Simulation summary

MACE-MPA-0 (machine-learned potential) gives EuGe2-type CaSi₂ (-1.5% biaxial strain in the (11-20) plane) (remark: without LO-TO splitting) an ω_max(Γ) of 405 cm-1. Experiment gives unstrained CaSi2 (layered Zintl phase, R-3m) a highest zone-centre phonon of 415 cm⁻¹ (powder, Raman spectroscopy).